HfNb₂Sn (P2₁/m, #11), (100)-oriented surface, 12.7 Å slab
functional: r2SCAN+SOC
density of states within about 0.2 eV of the Fermi level: 0.846 states/eV per atom

AuCuPt₂ (R3̄m, #166), (112̄0)-oriented surface, 12.4 Å slab
functional: HISS
remark: doubtful
density of states within about 0.2 eV of the Fermi level: 0.420 states/eV per atom

Ta₂W₃, slab cut parallel to the (001) plane, parent-cubic {100} orientation, thickness of about 8 Å, with replacement of the outermost tungsten by niobium
functional: PBEsol
density of states within about 0.2 eV of the Fermi level: 1.185 states/eV per atom

MoW₆ (I4/mmm, #139)
functional: HSE06
density of states within about 0.2 eV of the Fermi level: 0.331 states/eV per atom

MgPSn, slab cut parallel to the (101̄1) plane, approximately 8 Å thick, indexed in the unit cell of the ordered structure
functional: HSE06
density of states within about 0.2 eV of the Fermi level: 0.339 states/eV per atom

Sc2Cu2In (P4/mbm), (100) surface, 3.6 Å film
functional: r2SCAN
density of states within about 0.2 eV of the Fermi level: 1.031 states/eV per atom

In₄TaTi₅ (P4/mmm, #123)
functional: r2SCAN+D3(BJ)-ATM
density of states within about 0.2 eV of the Fermi level: 0.838 states/eV per atom

RuTaZr, slab cut parallel to the (110) plane, approximately 11 Å thick, with Fe on the outermost Ru sites
functional: HSE06
density of states within about 0.2 eV of the Fermi level: 0.553 states/eV per atom

LaPtGa3 (I4mm), (100) surface, 8.7 Å film
functional: PBEsol
density of states within about 0.2 eV of the Fermi level: 0.578 states/eV per atom

MgPd₂Sr (R3̄m, #166), (112̄0)-oriented surface, 13.5 Å slab
functional: r2SCAN
density of states within about 0.2 eV of the Fermi level: 0.432 states/eV per atom

Hf₃PTe₃ (P2₁/m, #11), (010)-oriented surface, 9.6 Å slab
functional: r2SCAN
density of states within about 0.2 eV of the Fermi level: 0.409 states/eV per atom

Ag4Cu (I4/m), (101) surface, 10.0 Å film
functional: r2SCAN
remark: doubtful
density of states within about 0.2 eV of the Fermi level: 0.318 states/eV per atom

FePtCu2 (I-4m2)
functional: vdW-DF-C09
density of states within about 0.2 eV of the Fermi level: 0.803 states/eV per atom
mean Fermi velocity: 2.735 10⁵ m/s
spin polarisation near the Fermi level: -65.18 %
largest spin moment on one atom: 2.997 μB

rock-salt CrN (Fm-3m)
functional: r2SCAN
remark: not the ground state
density of states within about 0.2 eV of the Fermi level: 0.434 states/eV per atom
mean Fermi velocity: 2.337 10⁵ m/s
spin polarisation near the Fermi level: 82.73 %
largest spin moment on one atom: 2.866 μB
observed: ordered moment = 2.4 μB (for Cr, in the orthorhombic phase below the Néel point, by neutron diffraction)

PtSeTe (C2/m, #12), (010)-oriented surface, 6.0 Å slab
functional: HSE06
density of states within about 0.2 eV of the Fermi level: 0.470 states/eV per atom

CuSn₂ (Pnma, #62), (100)-oriented surface, 8.0 Å slab
functional: r2SCAN+SOC
density of states within about 0.2 eV of the Fermi level: 0.449 states/eV per atom

AgAl7 (R-3m), (11-20) surface, 4.3 Å film
functional: PBEsol
density of states within about 0.2 eV of the Fermi level: 0.427 states/eV per atom

Al₂NiTi (P4/mmm, #123), (110)-oriented surface, 8.0 Å slab
functional: LDA
density of states within about 0.2 eV of the Fermi level: 0.728 states/eV per atom

Al₅Co₄Pd (P4/mmm, #123), (101)-oriented surface, 11.0 Å slab
functional: BEEF-vdW
density of states within about 0.2 eV of the Fermi level: 0.543 states/eV per atom
spin polarisation near the Fermi level: -1.15 %
largest spin moment on one atom: 1.466 μB

Sr2Rh3Sb4 (Fmmm), (001) surface, 19.9 Å film
functional: HSE06
density of states within about 0.2 eV of the Fermi level: 0.398 states/eV per atom

AsLa₂Pd₂Si (P6̄m2, #187), (112̄0)-oriented surface, 6.4 Å slab
functional: HSE06
density of states within about 0.2 eV of the Fermi level: 0.474 states/eV per atom

Al₂Sc₃Zn (P4/mmm, #123)
functional: HSE06
density of states within about 0.2 eV of the Fermi level: 0.381 states/eV per atom

Bi₂CoIn₆ (P6̄2m, #189), (101̄0)-oriented surface, 13.8 Å slab
functional: PBEsol
density of states within about 0.2 eV of the Fermi level: 0.581 states/eV per atom

Pd₃Se₂ (Cmcm, #63)
functional: SOGGA
density of states within about 0.2 eV of the Fermi level: 0.639 states/eV per atom